compound, space group, system, functional, V/N [Å^3/atom], observed
arsenopyrite iron arsenic sulfide, -, -1% (100) biaxial strain, PBEsol, 14, unstrained FeAsS (P21/c): volume 14.62 Å³/atom (diffraction)
ordered Ta0.4Nb0.6C, "Immm, #71", +1.5% uniaxial deformation along [100], PBEsol, 11, -
ordered In0.25Ga0.75Se0.25S0.75, "P3m1, #156", -2% uniaxial deformation along [0001], PET-OMAD-S+D3(BJ) (machine-learned potential), 22, -
SnSi2, P3m1, -, PET-OMat-S (machine-learned potential), 25, -
Al2LuO6Y, "I-42m, #121", at 15 GPa, r2SCAN, 9, -
ordered In0.8Ga0.2As0.2Sb0.8, "R-3m, #166", -, PBEsol, 26, -
face-centered cubic palladium, -, -, PBEsol, 15, volume 14.75 Å³/atom (diffraction)
Ti2NbRu4Al, R-3m, -, PET-OMat-S (machine-learned potential), 15, -
nickel trialuminide, "C2/m, #12", -, PET-OMat-S (machine-learned potential), 14, -
NbO6Pb2Zr, "Fm-3m, #225", -, PBE, 14, -
GeO7SiY2, "Cm, #8", -3% uniaxial deformation along [010], MACE-MPA-0 (machine-learned potential), 14, -
AlB5N6, "R3, #146", +2% uniaxial deformation along [0001], PBE, 7, -
ZrTe2, P-3m1, -, PBE, 32, -
Pb2ZrSnO6, R3m, -, CHGNet 0.3.0+D3(BJ) (machine-learned potential), 14, -
ordered Mg0.5Zn0.5Sc2O4, "F-43m, #216", -, MACE-MPA-0 (machine-learned potential), 12, -
BeLa2Sb2Te, "P-6m2, #187", at 3 GPa, PBE, 36, -